Calculated properties

| crystal | space group | system | experiment | functional | remark | result |
|---|---|---|---|---|---|---|
| V2Cl2FBr3 | - | sheet | - | PBE | doubtful: the cell and its end members may not have kept one structure | mixing enthalpy ΔH_mix with respect to V2Cl3Br3 and V2F3Br3 in the same 2D structure -11.53 meV per atom |
| β-GaS | P6_3/mmc, hexagonal | freestanding sheet, 2 layers | GaS (P63/mmc): ionisation energy = 6.5 eV | revPBE+D3(BJ) | - | ionization potential (IP) 5.9 eV |
| HfOS | P2_13, cubic | - | - | AM05 | - | calculated band gap 2.8 eV |
| ZnBi2Te4 | R-3m, rhombohedral | freestanding sheet, 2 layers | - | revPBE | - | calculated band gap 0.4 eV |
| Ti2MoWFe8 | P3m1, trigonal | - | - | PET-OMat-S (machine-learned potential) | - | E_f -0.1 eV atom⁻¹ |
| MgCuAl2 | Cmcm, orthorhombic | (001) facet, 10.6 Å film | - | PBE | doubtful: it includes the strain energy of another functional's geometry | specific surface energy 1.4 J/m² |
| Ta3Nb3C5N | C2 | - | - | PET-OMat-S (machine-learned potential) | - | E_f -0.3 eV atom⁻¹ |
| In4GaSb2As3 | Cm, monoclinic | - | - | r2SCAN | - | calculated band gap 0.0 eV |
| wurtzite MgTe | P6_3mc, hexagonal | (10-10) facet, 8.0 Å film | bulk MgTe (β, wurtzite, P63mc): band gap = 3.49 eV (direct) | HSE06@PBE | - | calculated direct gap Eg,dir 3.241 eV |
| Pb3S2Se | I4/mmm, tetragonal | - | - | r2SCAN | - | calculated band gap 0.5 eV |
| cubic TaC | - | (001) facet, 6.7 Å film | work function = 4.3 eV ((001) face, experiment quoted from Aizawa) | PBEsol | - | workfunction 3.6 eV |
| Cu4SeTe3 | P-6m2, hexagonal | P on the Te site (site 1 of 2), 1 in 12 | - | PBEsol | - | mean density of states in a window of roughly ±0.4 eV centred on EF 0.486 states/eV per atom |